DFT results

| crystal | symmetry | observed | functional | remark | total magnetic moment per atom [μ_B/atom] |
|---|---|---|---|---|---|
| Pb2MgMnS2Br4 | P21/c | - | r²SCAN+U+rVV10 | - | 0.00 |
| CsRb$_{2}$Ag$_{2}$GaS$_{4}$ | No. 14 | - | r²SCAN+rVV10 | - | 0.00 |
| Rb20Ge5O4 | I222 | - | DFT (r2SCAN) | - | 0.05 |
| LuFeCoSi$_{2}$ | No. 119 | - | DFT (r2SCAN) | - | 0.00 |
| LuSe$_{2}$S | No. 63 | - | r²SCAN+rVV10 | - | 0.00 |
| SrHfV$_{2}$MoO$_{11}$ | No. 9 | - | DFT (r2SCAN) | - | 0.00 |
| BeS3 | I-43m | - | hybrid DFT (HSE06) | - | 0.00 |
| Cs$_{8}$Hf$_{5}$O$_{2}$H$_{2}$F$_{30}$ | No. 2 | - | r²SCAN+rVV10 | - | 0.00 |
| YPd$_{2}$Sn | No. 225 | - | DFT (PBEsol) | - | 0.00 |
| Li$_{2}$In$_{3}$Ge$_{3}$ | No. 187 | - | DFT (r2SCAN) | - | 0.00 |
| ZnGa2SnP4 | Pc | - | HSE06+D3 | - | 0.00 |
| V7Fe9Sb8 | F-43m | - | DFT (r2SCAN) | - | 0.27 |
| EuZnIn | No. 62 | EuZnIn (alloy, Imma): saturation moment per atom = 2.333 μB (in a saturating field, 5 K, magnetisation) | DFT (r2SCAN) | - | 0.00 |
| HgTe2 | Pa-3 | - | r²SCAN+rVV10 | - | 0.00 |
| Sc13Ni4Ga3 | P42/nmc | - | DFT (r2SCAN) | - | 0.00 |
| Sc$_{2}$Se$_{3}$ | No. 70 | - | DFT (r2SCAN) | - | 0.00 |
| Cs2Au3Br | P-3m1 | - | rev-vdW-DF2 | - | 0.00 |
| LaAuO$_{2}$ | No. 194 | - | DFT (r2SCAN) | - | 0.00 |
| Pd$_{3}$Se$_{4}$ | No. 12 | - | DFT-LDA | - | 0.00 |
| Ba3Nb3W2O15 | P4/m | - | optB86b-vdW | - | 0.00 |
| AlHfNbO$_{6}$ | No. 102 | - | SCAN | - | 0.00 |
| Cd$_{2}$SnSiAs$_{4}$ | No. 82 | - | hybrid DFT (HSE06) | - | 0.00 |
| Nd2BiO | P4/nmm | - | DFT (r2SCAN) | 4f moments left out | 0.00 |
| GaSiAsSe | No. 187 | - | vdW-DF3-opt2 | - | 0.00 |
| V$_{2}$Os$_{7}$C | No. 187 | - | DFT (r2SCAN) | the magnetic order is undecided | 0.00 |
| Mo$_{4}$C$_{3}$ | No. 12 | - | DFT-LDA | - | 0.00 |
| Ra2LuTaO6 | R-3m | - | PBE0 | - | 0.00 |
| KNaLiAs | No. 31 | - | DFT (r2SCAN) | - | 0.00 |
| ScTaB4 | Pbam | - | DFT (r2SCAN) | - | 0.00 |
| MnPtGe | F-43m | MnPtGe (P-62c): saturation moment per atom = 1.1 μB (powder, 1.8 K, SQUID magnetometry) | DFT (r2SCAN) | - | 1.23 |
| W$_{2}$SiS$_{6}$ | No. 39 | - | optB86b-vdW | - | 0.00 |
| PS$_{2}$ | No. 164 | - | optB86b-vdW | - | 0.00 |